Within HISS, trigonal CoPd2CuSn4 (No. 156) is found to have a computed bandgap energy of 0.00 eV.
Within mTASK, Ti3C2Si (P63/mmc) (at 3 GPa) is found to have a computed bandgap energy of 0.00 eV. As measured, Ti3C2Si (P63/mmc) at ambient pressure has a band gap of 0 eV (a metal, no gap).
orthorhombic dipotassium peroxide (KO) (No. 64) (uniaxial strain ε = +0.75% along [100]) was studied in DFT (PBEsol), where its computed bandgap energy equals 2.47 eV.
orthorhombic silver indium disulfide was studied in hybrid DFT (HSE06), where its computed bandgap energy equals 1.65 eV. Experiment gives AgInS2 (Pna21) a band gap of 2.01 eV (10 K, photoluminescence).
orthorhombic CaSn2Se3 (No. 71) was studied in hybrid DFT (HSE06), where its computed bandgap energy equals 0.85 eV.
Within DFT (PBEsol), IrCoCu2Al6 (P3m1) is found to have a computed bandgap energy of 0.00 eV.
Within hybrid DFT (HSE06), trigonal Sn2PtTe6 (No. 164) (ε_biax = -3.6% in the (10-10) plane) is found to have a computed bandgap energy of 0.00 eV.
Within DFT (PBEsol), trigonal ordered Ba0.5Sr0.5RhO3 (No. 156) ((0001) in-plane biaxial strain of +3.6%, no out-of-plane cell relaxation) is found to have a computed bandgap energy of 0.00 eV.
Within HSE06+D3, C6H5BrN2 (P-1) is found to have a computed bandgap energy of 3.03 eV.
Within DFT (PBEsol), MgPbSnTe3 (P3m1) (+3% uniaxial strain along [0001], other dimensions held) is found to have a computed bandgap energy of 0.00 eV.
Within SCAN0, tetragonal Ba2OTe (No. 129) is found to have a computed bandgap energy of 3.53 eV. Measurements on it find an optical gap of 3.0 eV (approximate value).
Within HSE06+D3(BJ), alpha-diarsenic tritelluride (No. 12) is found to have a computed bandgap energy of 0.76 eV. In the lab, it shows a band gap of 1.0 eV (298 K).